DFT-LDA predicts that Au substituting for Ir (next to 2 Ir, 2 Ni and 6 Si) in Ir2PtNiSi4 in Pm (1 in 8) (remark: doubtful: it includes the strain energy of another functional's geometry) has a substitution energy of 1.79 eV. PBE+D3(BJ) gives a nanosheet of PbSnO2 in P4/nmm (2L) an energy of cleavage of 0.55 J m-2. DFT (PBEsol) predicts that NaGaF4 in Cmcm has a formation enthalpy of -2.72 eV per atom. PET-OMat-S (machine-learned potential) predicts that NbMoW2Se8 in Pmm2 (remark: doubtful: it includes the strain energy of another functional's geometry) has a formation enthalpy of -0.64 eV per atom. DFT (PBEsol) gives Ga4TeS3Se2 in P1 a mean interatomic distance between tellurium and its 3 nearest neighbouring atoms of 2.611 Å. DFT (PBEsol) predicts that the (010) surface of TaVO5 in P21/m (5.6 Å film) has an electron affinity of 4.83 eV. Experiment gives GaN (P63mc) an ionisation energy of 7.5 eV (p-type; sum of electron affinity and band gap). HSE06@PBE predicts that the (10-10) surface of wurtzite GaN in P63mc (11.2 Å film) has a VBM depth below vacuum of 6.51 eV. r²SCAN+rVV10 gives neutral Si on the Ta site in Ta2NbSi6 in C222 (36-atom supercell, referenced to the pure elements) (remark: doubtful: it includes the strain energy of another functional's geometry) a formation enthalpy of 4.78 eV. Experimentally, YTaO4 (phase not stated) has an optical gap of 5.2 eV (luminescence excitation spectrum). DFT-LDA gives YTaO4 (yttrium tantalate) in P2_1 a calculated Eg of 2.98 eV. In the lab, SnSSe (alloy, P-3m1) shows a band gap of 1.59 eV (nanostructure, diffuse reflectance). HSE06 hybrid DFT predicts that SnSSe in P3m1 has a calculated maximum bandgap in the neighbourhood of the Fermi energy of 1.000 eV and a calculated energy gap between occupied and unoccupied states of 1.000 eV. DFT (PBE) gives K2PtC2 (11-20) in P-3m1 (t_film = 10.4 Å) a surface energy γ of 0.33 J m-2. r²SCAN+D3(BJ) predicts that Cd2ZnSSe2 (100) in I-4m2 (t_film = 8.4 Å) has an electron affinity of 4.02 eV. MS2 predicts that a neutral vacant Be site in antifluorite diberyllium boride (supercell of 48 atoms, under beryllium-rich conditions) (remark: doubtful: it includes the strain energy of another functional's geometry) has a formation enthalpy of 2.60 eV. rVV10 predicts that a Bi atom occupying a Pt lattice site (site 1 of 5) in Pt5S2Se8 in P1 (1-in-10 replacement) has an electronic density of states near the Fermi level (within about 0.4 eV) of 0.270 states/eV per atom. DFT (PBEsol) gives CsRb3Na2O6 in Pmm2 a harmonic average of the effective mass of holes over crystal directions of 4.599 m_0. DFT-LDA predicts that a nanosheet of BaZrTe6 in Amm2 (thickness 1 layer) (remark: doubtful) has a WF of 4.71 eV. As measured, Al0.4Ga0.6N (alloy, wurtzite, P63mc) has a band gap of 4.22 eV (film, 295 K, optical transmission). DFT (PBE) gives a Si atom occupying a Ga lattice site (site 2 of 2) in Ga3Al2N5 in I-4m2 (1-in-15 replacement) a calculated maximum bandgap in the neighbourhood of the Fermi energy of 2.408 eV and a calculated energy gap between occupied and unoccupied states of 0.000 eV. r²SCAN+rVV10 gives a neutral Cd self-interstitial in Cd3S2Se in P3m1 (36 atoms per supercell) a calculated maximum bandgap in the neighbourhood of the Fermi energy of 0.758 eV. DFT-LDA gives a Nb atom occupying a Ti lattice site in TiSiO4 (titanium orthosilicate) in Cmmm (1-in-4 replacement) a unit cell dimension a of 6.263 Å, a b lattice parameter of 6.277 Å, a lattice parameter c of 2.771 Å, an average distance from the impurity site to the 6 nearest atoms of 1.965 Å and a relative variation of the volume per atom of 1.736 %. DFT (PBEsol) predicts that Sn3Si5 in P-43m has a formation enthalpy of 0.13 eV per atom. DFT (PBE) gives a neutral vacant Sb site (site 1 of 2) in AuAlSb4O12 in P2/m (36 atoms per supercell) a mean radial shift ⟨Δr⟩ of the defect's first neighbours (negative if inward) of 0.076 Å and a maximum displacement of a host atom from its unrelaxed position of 0.584 Å. r2SCAN meta-GGA predicts that Nb3Te4 (0001) in P6_3/m (t_film = 9.1 Å) has an electronic density of states near the Fermi level (within about 0.2 eV) of 0.917 states/eV per atom. PET-OMAD-S (machine-learned potential) predicts that HgZnTe2 (11-20) in R3m (t_film = 4.4 Å) has a surface energy γ of 0.18 J m-2. DFT (PBEsol) predicts that CO2 (carbon dioxide) in P3_121 has a formation enthalpy of -0.88 eV per atom.